With r2SCAN+rVV10, we obtain for the band of the bend of OH bonded to Hf (mixed with the torsion of OH bonded to Hf; the higher in wavenumber of 2 such; one mode per cell) at the reacting site after the step Mo(CO)6 → Mo(CO)5* + CO on hydroxylated monoclinic HfO₂(-111) with terminal and bridging OH densities of 2.3 and 2.3 nm⁻² respectively (1.3 nm² surface cell) (remark: such values missed their lab check in r2SCAN+rVV10; the product may have lower forms) a harmonic normal-mode frequency of 779 1/cm and a harmonic vibrational frequency upon H-to-D isotopic substitution of 585 1/cm. With DFT-r2SCAN, we obtain for tetragonal Sn₂Zn₂Ba (P4/nmm, #129) a length of lattice vector a of 4.760 angstrom and a unit-cell edge length c of 11.293 angstrom. When it is measured, a = 4.69, c = 11.33 Å (diffraction). Calculations on the reaction NH2(surface) + 1/2 F2(g) → F(surface) + 1/2 N2(g) + H2(g) on AlN (0001) face bearing NH₃ on one in four first-layer Al atoms and NH₂ on all the others, once F has displaced 9.0 NH₂/nm² (1.00 nm² supercell) with r2SCAN+rVV10 (remark: not checked against measurements; the polar slab has an unscreened field) yield an average ΔE of reaction over the coverage range from zero to the present coverage of -3.20 eV. With ωB97M-V without VV10//ωB97X-D3(BJ), we obtain for gaseous ZnEt(nPr) (name: ethyl(propyl)zinc) (remark: not checked against measurements) an electronic contribution to the mean static polarizability of 13.4 Å^3. Calculations on the elementary step Al(CH₃)₂ClF* + * → Al(CH₃)₂F* + Cl* on Al₃Ti(110) with Al termination with rev-vdW-DF2 (remark: this method missed its lab check) yield a reaction barrier measured from the adsorbed reactant of 0.48 eV. Calculations on a freestanding 1.11 nm thick membrane with (111) surface orientation, made of cubic Ir (Fm-3m, #225) (5 atomic planes, ordered array of 7.8 N adatoms per nm² on the upper surface) with PBEsol on rescaled r2SCAN geometries (remark: not checked against measurements) yield a [E(slab + n N) − E(slab) − (n/2) E(N₂)]/n without ZPE of 0.00 eV. With DFT-r2SCAN, we obtain for Be replacing In at the I_2 fault, (0001) plane, in hexagonal InN (P6₃mc, #186) (charge state -1) a Bader charge on Be at the site closest to the fault plane of 1.74 e, a d_NN(Be), site closest to fault plane of 1.869 angstrom, a Bader charge of Be far from the fault of 1.74 e and a d_NN(Be) far from the fault of 1.856 angstrom. Calculations on the reaction Ga(CH3)3(g) → Ga(CH3)2* + CH3* (dissociative adsorption) at two atoms of one trimer (bare As and bare As) on clean GaAs(111)B-2×2 (1.66 nm² cell) with transition-state theory on ωB97M-V//r2SCAN+rVV10 (remark: r2SCAN+rVV10 missed its lab check on barriers) yield a decadic logarithm of the rate per available site in 1/s, from the gas phase over the barrier, at 1 Torr and 400 °C of -7.9, a decadic logarithm of the rate per available site in 1/s, from the gas phase over the barrier, at 1 Torr and 550 °C of -6.4, a decadic logarithm of the rate per available site in 1/s, from the gas phase over the barrier, at 1 Torr and 700 °C of -5.2, a log₁₀ of the first-order rate constant for reaction from the adsorbed state, in s⁻¹, at 400 °C of 0.5, a log₁₀ of the first-order rate constant for reaction from the adsorbed state, in s⁻¹, at 550 °C of 2.7 and a log₁₀ of the first-order rate constant for reaction from the adsorbed state, in s⁻¹, at 700 °C of 4.2. With ωB97M-V//ωB97X-D3(BJ), we obtain for the dissociation of an isolated Ta(SiH₃)Cl₄ molecule into Ta(SiH₃)Cl₃ and Cl⁻ upon capture of a free electron (remark: not checked against measurements) a thermochemical reaction threshold ΔE(0 K) of 0.21 eV. With RPBE on rescaled r2SCAN geometries, we obtain for an additional N atom in a-WN (zero-point energy omitted, average of the model structures) (remark: not checked against measurements; a cell of the glass isn't fully settled; a saddle's energy may be too low, if the glass itself settled; one hop may have a higher saddle; leaves out a cell with no converged saddle; exchange with the host's own atoms wasn't searched, and may be easier; for H in metallic glasses such barriers are mostly above the measured ones; a learned potential made the glass) a per-atom activation energy of the permeation coefficient with N₂ gas as the reference state of 2.46 eV and an energy barrier to diffusion E_diff of 2.53 eV. Calculations on the reaction InCl3(g) → InCl2* + Cl* (dissociative adsorption; the two halves go to neighbouring atoms of two dimers in one row) at whichever two nearby dimer atoms give the lowest path (bare Si and bare Si) on 2×1 reconstruction of the clean Si(001) surface (2.36 nm² supercell) with RPBE//r2SCAN+rVV10 (remark: r2SCAN+rVV10 missed its lab check on barriers; a barrierless path may exist; a higher saddle may lie on the way; a lower path may exist; a spin crossing wasn't calculated; a state with two lone dangling bonds may have a lower, spin-polarized form; other bonds change too; the path was followed in a higher electronic state; the saddle covers only a later part of the step; the saddle may be that of another motion) yield an energy barrier measured from the start of the path of -0.03 eV, a transition-state energy relative to the separated reactants of -2.08 eV and an activation energy of the reverse reaction of 0.33 eV. Calculations on the bimolecular gas-phase exchange RhCl(CO)₂ + SiH₂I₂ → RhI(CO)₂ + SiH₂ClI with transition-state theory with Eckart tunneling on r2SCAN-D4//ωB97X-D3(BJ) (remark: not checked against measurements; overstated, as the saddle lies below the reactants) yield a log₁₀[k_∞(100 °C)/(cm³ molec⁻¹ s⁻¹)] of -9.7, a log₁₀[k_∞(200 °C)/(cm³ molec⁻¹ s⁻¹)] of -10.1, a log₁₀[k_∞(300 °C)/(cm³ molec⁻¹ s⁻¹)] of -11.0 and a log₁₀[k_∞(400 °C)/(cm³ molec⁻¹ s⁻¹)] of -11.7. Calculations on an O atom (bonded to 1 In and 3 Zn; 3.04 Å from the defect) at an O vacancy (charge 0; the missing O was bonded to 4 Zn; nearest metals Zn at 1.7 Å, Zn at 1.9 Å, Zn at 1.9 Å, Zn at 3.0 Å and In at 3.4 Å) in In-Ga-Zn oxide (amorphous, 1:1:4 metal atomic ratio) with DFT-r2SCAN (remark: not checked against measurements; a learned potential made the glass; with the core hole its sign may differ) yield a ΔE_B(O 1s, initial state) with respect to the pristine-film O average of 0.20 eV and an O 1s binding energy shift in the initial-state approximation, relative to the same atom without the defect of -0.09 eV. With HSE06//r2SCAN+rVV10, we obtain for the removal of one surface atom as GeO(g) on Si₀.₅Ge₀.₅(100) with 0.8 O atoms per nm² adsorbed onto its 2×1 phase of doubly Cl-occupied dimers (one Cl on each atom) (1.23 nm² supercell) (remark: not checked against measurements; a rebuilt layer, which a real surface needn't reach; an upper bound; one random arrangement of the alloy) an energy of removal at the most favourable site found, using surface ligands where any are needed of 5.38 eV. Calculations on missing O atom with 2 F atoms added, near the boundary of amorphous Al₂O₃ on amorphous InGaZnO₄ (2.4 Å into the a-InGaZnO₄ from interface 1) with DFT-HSE06 (remark: one site in one model; a nearby site is lower; a lower state of another sort isn't counted; a lower structure may be missing; not checked against measurements) yield a F binding energy, positive when bound, referenced to 2 separate F_i 6.3 Å into a-InGaZnO₄, E_F at the VBM of a-InGaZnO₄ of -2.63 eV and an E_B (bound if positive) relative to 2 separate interstitial F atoms at 6.3 Å in a-InGaZnO₄, for E_F = E_midgap(a-InGaZnO₄) of 2.62 eV. Calculations on Hf₀.₅Zr₀.₅O₂:Gd (6.25 cat%) in the monoclinic P21/c phase with compensating V_O on 1.56% of sites (film constrained in plane to the (001) net of the polar phase, biaxially strained by 0%, own lowest-energy orientation, alloy modeled by one Hf₁₅Zr₁₅Gd₂O₆₃ SQS) with r2SCAN+rVV10 (remark: not checked against measurements) yield an average clamped static dielectric constant of 18.2, an ε_⊥ at constant strain (long axis ∥ film normal, twofold axis in the film plane) of 15.6, a tr(ε_∞)/3 of 4.68, a lowest principal low-frequency permittivity at constant strain, electronic plus ionic of 15.3, an intermediate principal value of the clamped static dielectric tensor of 19.4 and a maximum principal static dielectric constant, strain-clamped of 19.9.